First-principles data

Crystal	Symmetry	Theory	Result	experimental value
TbFe4Al8	I4/mmm, no. 139	r²SCAN	imaginary dielectric function ε_2 (interband only) at 3 eV 16; imaginary dielectric function ε_2 (interband only) at 5 eV 12	-
C8H12N2O2	P2_1/c, no. 14	r2SCAN+rVV10	volume per atom 8.1 A^3/atom	volume 8.44 Å³/atom (120 K, diffraction)
BaTbMn2O6	P2_1/c, no. 14	r2SCAN+U	average net Bader charge per Ba atom 1.56 e; average net Bader charge per Tb atom 2.22 e; average net Bader charge per Mn atom 1.89 e; average net Bader charge per O atom -1.26 e	-
NpO2Br	P2_1/m, no. 11	r2SCAN+rVV10	average electron effective mass 4.10 m₀	-
BaRuSn4	I4/mcm, no. 140	r²SCAN	imaginary dielectric function ε_2 (interband only) at 0.5 eV 35; imaginary dielectric function ε_2 (interband only) at 0.75 eV 27; imaginary dielectric function ε_2 (interband only) at 1 eV 23; imaginary dielectric function ε_2 (interband only) at 1.25 eV 26; imaginary dielectric function ε_2 (interband only) at 1.5 eV 18; imaginary dielectric function ε_2 (interband only) at 2 eV 9.7	-
RbTaOCl4	C2	r2SCAN+rVV10	electron effective mass at 9° from the c axis 0.90 m₀; m_e* along b 4.0 m₀; m_e* at 9° from the (100) plane normal 6.4 m₀	-
BaHgO2	P6_322, no. 182	r²SCAN	energy above hull (E_hull) 48 meV/atom; cohesive energy per atom 3.78 eV per atom; crystal density 7.25 g cm⁻³; heat of formation with spin-orbit effects included -1.743 eV per atom	-
Co2In2Ga	Immm, no. 71	r²SCAN	wavelength at the reflectance minimum 410 nm; reflectance at the local minimum of the reflection spectrum 44 %	-
Sr2PdCu3Ge4	P-4m2	r²SCAN	perceptual lightness L* 84; CIELAB a* -6; b* (CIELAB color) 29; chroma C* 29	-
Ba2N2Se	C2/c, no. 15	r2SCAN+rVV10	shear modulus of elasticity 24.8 GPa; modulus of elasticity 62.9 GPa; Poisson ratio (ν) 0.27; crystal density 4.98 g cm⁻³; incompressibility K 44.4 GPa; universal elastic anisotropy index 1.7	-
Rb4LaCe3S8	R-3m, no. 166	r2SCAN+rVV10	m*_DOS (electrons) 2.2 m₀; electron effective density of states (Nc) at 300 K 8e+19 cm⁻³; separation between the lowest conduction band and the next one of the same spin 0.00 eV; opposite-spin CB edge relative to the overall CB minimum 0.11 eV; hole density-of-states effective mass 23 m₀; VB effective density of states at 300 K 2.8e+21 cm⁻³	-
Sc3CuAu2Zn3	P-62m, no. 189	r²SCAN	average net Bader charge per Sc atom 1.63 e; average net Bader charge per Cu atom -0.80 e; average net Bader charge per Au atom -1.75 e; average net Bader charge per Zn atom -0.20 e	-
ScTiCu4Zn2	P4/mmm	r²SCAN	shear modulus of elasticity 49.1 GPa; modulus of elasticity 130 GPa; Poisson ratio (ν) 0.33; crystal density 7.23 g cm⁻³; incompressibility K 127 GPa; universal elastic anisotropy index 2.1	-
Bi2CuTiO6	P2_1/c, no. 14	HSE06	calculated smallest direct gap 2.97 eV; calculated SOC-corrected band gap 2.90 eV	-
Ca8As3PI4	R-3m, no. 166	r2SCAN+rVV10	As 4s orbital occupancy per atom 1.8; band center ε_4s − E_VBM of occupied As states -8.99 eV; As 4p orbital occupancy per atom 5.0; band center ε_4p − E_VBM of occupied As states -0.79 eV; P 3p orbital occupancy per atom 5.0; band center ε_3p − E_VBM of occupied P states -0.91 eV	-
In3Sn	Immm, no. 71	r²SCAN	first-neighbor distance r(In–Sn) 3.25 Å	-